Calculated properties

WMoS6 in No. 123 by optB88-vdW (remark: doubtful) => density of electronic states g(E) within roughly 0.2 eV on either side of the Fermi level 0.659 states/eV per atom
Ge3Se2S4 in No. 2 by HSE06@PBE => calculated minimum direct band gap 1.173 eV
CdTeMoO6, two-dimensional (2D) nanosheet, +3% in-plane uniaxial strain perpendicular to the shortest lattice vector by PBE0@PBE => ionization energy 9.31 eV
Sr2HfTiO6 in No. 123 by DFT (PBEsol) (remark: doubtful) => harmonic mean of the directional hole effective masses 1.293 m_e
Li16Nb2N8O in No. 148, (11-20)-plane biaxial strain: +1.5%, cell clamped out of plane by DFT (PBE) => strain energy 2.485 meV atom⁻¹, average in-plane stress (tensile positive) 2.739 GPa
L12 ScPt3 in Pm-3m by MACE-MPA-0 (machine-learned potential) => volume per atom 16.3 Å³ per atom [experiment: volume = 15.50 Å³/atom (diffraction)]
HgF2 in No. 225 by r2SCAN meta-GGA => isotropic Poisson ratio (VRH) 0.417
WMo6 in No. 148, (0001)-plane biaxial strain: -3%, cell clamped out of plane by DFT (PBEsol) => density of electronic states g(E) within roughly 0.2 eV on either side of the Fermi level 0.586 states/eV per atom, strain energy 61.60 meV atom⁻¹, average in-plane stress (tensile positive) -22.43 GPa
In4PAsSb2 in No. 82, biaxial ε∥ = +1.5%, (001) plane by DFT-LDA => a-axis lattice constant 6.297 Å, unit-cell edge length c 12.12 Å, mass per unit volume 5.590 g/cm3, average distance from each atom to its closest neighbor 2.627 Å, minimum first-shell distance around As 2.631 Å, maximum first-shell bond length around arsenic 2.631 Å
ZrBr4 in No. 13, biaxial ε∥ = +1.5%, (001) plane by rev-vdW-DF2 => volume per atom 33.2 Å³ per atom
V2STe2 in No. 187, [1-100]–[11-20] shear strain: +1.8% by DFT (PBEsol) => average distance from each atom to its closest neighbor 2.484 Å, minimum first-shell distance around S 2.168 Å, maximum first-shell bond length around sulfur 2.169 Å
TiSiO4 in P2/c, at 8 GPa by DFT (PBEsol) => volume per atom 9.5 Å³ per atom
LiGaO2 in No. 123 by LAK => harmonic mean of the directional hole effective masses 1.293 m_e
GeBiSbTe4, two-dimensional (2D) nanosheet by DFT-LDA (remark: doubtful) => ionization energy 5.51 eV
SiGe in No. 156 by r2SCAN meta-GGA => volume per atom 21.4 Å³ per atom
ZrNbCN in No. 123 by rev-vdW-DF2 => density of electronic states g(E) within roughly 0.2 eV on either side of the Fermi level 0.370 states/eV per atom, average Fermi velocity 7.681 10⁵ m/s